DFT results

Within our DFT code (PBE), Pt(111)-supported Pt3Sn with an intermediate ruthenium layer (strain −2%, temperature 100 °C) is found to have a d-band center of -2.90 eV, a lowest second-layer exchange energy of 0.55 eV, an E_ads,CO of -1.03 eV, an atop CO C-O stretch of 2059 cm^-1 and a coverage of CO of 0.25 ML.
Within our DFT code (r2SCAN), Be-doped BAs (10^19.75 cm⁻³) grown at 900 °C with an anion share of 1 is found to have a log₁₀ of the free-hole density nh in cm⁻³ of 19.75 and a supersaturation expressed as a chemical potential difference of 0.111 eV.
TiC/2.1 nm HfO2/0.5 nm SiO2 (O-plane vacancies: 3, contact-plane vacancies: 4, 2nd plane: 3 N) was studied in DFT-PBEsol, where its W_sep equals 9.78 J/m2.
Within r2SCAN+D4, PtTe (space group R-3m) is found to have a D_calc of 11.19 g/cc, a ΔE vs. competing phases of 149 meV atom⁻¹ and a total DOS at the Fermi energy of 0.50 per eV per atom.
Sc4Sn3O12 (space group P-1) was studied in DFT (r2SCAN), where its hydrogenic donor binding energy equals 29.92 meV, its aB* of a hydrogen-like donor equals 13.2 Å and its total (electronic + ionic) dielectric constant ε0 for screening of a point charge equals 18.0.
alpha-PtO2 (space group P-3m1) was studied in rev-vdW-DF2, where its average volume per atom equals 11.8 A^3/atom.
Within DFT-PBE, Co5Ir3P4 (space group P-42m) is found to have an average volume per atom of 12.8 A^3/atom.
Nb5Cu4Si4 (space group I4/m) was studied in DFT (r2SCAN), where its average volume per atom equals 14.3 A^3/atom. When it is measured, the volume is 14.38 Å³/atom (diffraction).
Within GW (G0W0@HSE06), rutile tin dioxide (start: HSE06) is found to have a calculated energy band gap of 3.90 eV. In experiments on it, the band gap is 3.6 eV (n-type).
Pd(100)|MgO|NiO|MgO at +1.5% strain was studied in VASP (PBE+U), where its workfunction equals 3.32 eV, its ordering energy E_ord equals 71.1 meV and its W_sep equals 0.715 J/m2.
Within DFT-PBE, the (211) surface of BaZn (space group Pm-3m) is found to have a work function φ of 2.49 eV.
Within DFT (r2SCAN), FeRu4Si5 (space group R-3m) is found to have a calculated energy band gap of 0.00 eV.
Within DFT (r2SCAN), Sc3AgO (space group Pm-3m) is found to have a calculated energy band gap of 0.00 eV.
The (100) surface of PbHfF8 (space group Amm2) was studied in r2SCAN+rVV10, where its depth of the valence band maximum below the vacuum level in semilocal DFT equals 11.62 eV and its electron affinity (semilocal DFT) equals 9.25 eV.
Within VASP (PBEsol), RuGa (B2) under conditions of gallium richness 0.8 is found to have a mean specific surface energy of 1.41 J/m2, a percentage of exposed {100} facets of 89.1 %, a WF spread of 97 meV and an average surface stress of -1.52 N/m.
a (100)-oriented RhAsO4 surface (space group I41md) was studied in r2SCAN+rVV10, where its surface energy σ equals 1.20 J/m2.
Sc4C2PI (space group R3m) was studied in r2SCAN+rVV10, where its magnetic moment equals 0.00 μB per atom.
Within DFT (r2SCAN), Li3Ba4SiP2 (space group Pm) is found to have a ΔEf of -0.78 eV per atom.
Within DFT (r2SCAN), Zn3V2O8 (zinc orthovanadate) (space group R-3m) is found to have a ΔEf of -2.13 eV per atom.
a (11-20)-oriented CuZnS2 surface (space group P3m1) was studied in DFT (r2SCAN), where its work function φ equals 5.98 eV.
Within band alignment in G0W0 (on r2SCAN's bands), a (10-1)-oriented brannerite-type cadmium metavanadate surface is found to have a G0W0 ionization potential of 8.21 eV and a one-shot GW electron affinity at the most stable facet of 4.46 eV.
Within r2SCAN+rVV10, layered antiperovskite Na4OI2 is found to have a ΔEf of -1.46 eV per atom.
Within DFT (r2SCAN), MgO (space group P63/mmc) is found to have a ΔEf of -2.92 eV per atom. In experiments on MgO (fcc, Fm-3m), the formation enthalpy is -143.84 kcal/mol (298 K).
Hf2P3S (space group P4/nmm) was studied in r2SCAN+rVV10, where its ΔE vs. competing phases equals 65 meV atom⁻¹ and its total DOS at the Fermi energy equals 0.23 per eV per atom.